Formula  Space group  Functional  Remark  Result  observed
Tl₂AgHgCl₆  C2/m  r2SCAN+rVV10  -  Bader partial charge averaged over Tl sites 0.78 e; Bader partial charge averaged over Ag sites 0.83 e; Bader partial charge averaged over Hg sites 0.91 e; Bader partial charge averaged over Cl sites -0.55 e  -
Rh4Zn3Sn  R-3m  r2SCAN  metallic, and in good metals electrons carry most of the heat  K/G 2.32; longitudinal sound velocity v_L 5.32 km/s; S-wave velocity V_S 2.78 km/s; Debye velocity 3.11 km/s; θ_Debye 384 K; minimal lattice thermal conductivity (k_min) 1.0 W/mK  -
YAs₃O₉  Cc  r2SCAN  -  average QTAIM atomic volume of Y 12.9 Å³; average QTAIM atomic volume of As 8.1 Å³; average QTAIM atomic volume of O 18.3 Å³  -
La₃Pd₄Al₂  C2/m  r2SCAN  -  bulk elastic modulus 85 GPa  -
SrSn₂O₃  Pcca  r2SCAN+rVV10  -  theoretical min. direct gap (incl. SOC) 2.43 eV  -
La2NiSb  Pnma  r2SCAN+rVV10  -  C11 104 GPa; C12 44.8 GPa; C13 40.1 GPa; C22 97.8 GPa; C23 39.4 GPa; C33 78.8 GPa  -
Y₂MgSe₄  Pnma  r2SCAN+rVV10  -  electron occupation of the 4d subshell per yttrium atom 1.7; electron occupation of the 4p subshell per selenium atom 4.9; Se 4p-band center vs. VBM (occupied states) -1.77 eV  -
Mg2MnO4  Cmmm  r2SCAN+U  -  electron occupation of the 3d subshell per manganese atom 4.8; Mn 3d-band center vs. VBM (occupied states) -3.26 eV; electron occupation of the 2p subshell per oxygen atom 5.2; O 2p-band center vs. VBM (occupied states) -2.08 eV  -
LaAu2Al4Ge  P4/nmm  r2SCAN  -  C11 162 GPa; C12 76.9 GPa; C13 76.0 GPa; C33 167 GPa; C44 65.8 GPa; C66 71.9 GPa  -
half-Heusler GdAuPb  -  r2SCAN  -  Re(ε) at 633 nm 5.8; imaginary permittivity ε″ at 633 nm 27  -
CsCl-type YCu  -  r2SCAN  metallic, and in good metals electrons carry most of the heat  Wiedemann–Franz electronic thermal conductivity at 300 K 38 W/mK; K/G 2.01; longitudinal sound velocity v_L 4.52 km/s; S-wave velocity V_S 2.47 km/s; Debye velocity 2.76 km/s; θ_Debye 299 K; minimal lattice thermal conductivity (k_min) 0.70 W/mK  YCu (Pnma): Debye temperature 260 K (calorimetric, calorimetry 2-80 K)
Hf3Ti2Al  Cmmm  r2SCAN  -  DOS(E_F) (with SOC) 0.80 per eV per atom; cohesive energy per atom with spin-orbit coupling (SOC) 5.29 eV/atom  -